Calculated properties

DFT-r2SCAN run on AgAuZn2 in Cm finished: average volume per atom = 15.6 A^3/atom [experiment: AgAuZn2 (Fm-3m): volume = 15.60 Å³/atom (diffraction)]
r²SCAN+U+rVV10 run on ClMn2O6Sb3 in P2/c finished: average volume per atom = 16.6 A^3/atom [experiment: volume = 16.91 Å³/atom (293 K, diffraction)]
r²SCAN+rVV10 run on TlAg2PtCl8 in P-1 finished: average volume per atom = 24.4 A^3/atom
r²SCAN+rVV10 run on C20H24N2O14Rb2 in P-1 finished: average volume per atom = 9.6 A^3/atom
r²SCAN+U run on Ac2FeO7Sb in Imma finished: average volume per atom = 14.3 A^3/atom
r²SCAN+rVV10 run on Tl3La2ScSe6 in C2/m finished: average volume per atom = 29.6 A^3/atom
r²SCAN+rVV10 run on Br6InLi2Y in R3 finished: average volume per atom = 28.6 A^3/atom
DFT-r2SCAN run on GaIn2Sn2 in C2/m finished: average volume per atom = 25.2 A^3/atom
r²SCAN+U+rVV10 run on Cl9K3Mn2 in C2/c finished: average volume per atom = 25.6 A^3/atom
r²SCAN+U+rVV10 run on Br5CdMnTl in C2/c finished: average volume per atom = 31.9 A^3/atom
r²SCAN+U run on CaF6RbV in Imma finished: average volume per atom = 15.7 A^3/atom
r²SCAN+rVV10 run on NSnSr2 in Cmcm finished: average volume per atom = 25.2 A^3/atom